DFT results

Crystal	Symmetry	System	Functional	Computed electronic band gap [eV]	measured
trigonal Cs2LiCrH6	P-3m1, #164	spins alternating (10-11) planes	ωB97X	9.5	-
hexagonal Hf4C2AsS	P-6m2, #187	+0.5% uniaxial strain along [0001]	SCAN+rVV10	0.0	-
rhombohedral Cd4ZnSTe4	R3m, #160	-	AM05	0.3	-
triclinic C6H6Br2As2O	P-1, #2	-	LDA	0.2	-
hexagonal Mn3Al	P6_3/mmc, #194	on the lattice of Mn3Ga	r²SCAN+rVV10	0.0	-
orthorhombic Hg3ZnS2Se2	Cmm2, #35	-3% uniaxial strain along [100], other dimensions held	r²SCANh	0.6	-
monoclinic indium pyrosilicate	P2_1/m, #11	-	TPSSh	3.5	-
monoclinic Ag3BiTe4	C2/m, #12	-	HSE06	0.0	-
Ag2ZnF4	I4/mmm	-	r2SCAN	1.4	-
orthorhombic Ru2Ni3Al3Si2	Amm2, #38	+2% biaxial strain in the (001) plane	PBEsol	0.0	-
orthorhombic AlMo5	Cmmm, #65	+0.75% biaxial strain in the (010) plane	HSE06	0.0	-
cubic elemental gallium	Pa-3, #205	-	HSE06	0.0	Ga (Cmce): band gap 0 eV (a metal, no gap)
monoclinic Pt3TeSe3S2	Cm, #8	-	HSE06	0.0	-
triclinic Ag5PdAl	P1, #1	at 12 GPa	optPBE-vdW	0.0	-
orthorhombic RbHg2ScTe4	I222, #23	-	MGGAC	2.0	-
Co6NiSn2Si2	P3m1	on the lattice of Co6NiGe2Si2	HSE06	0.0	-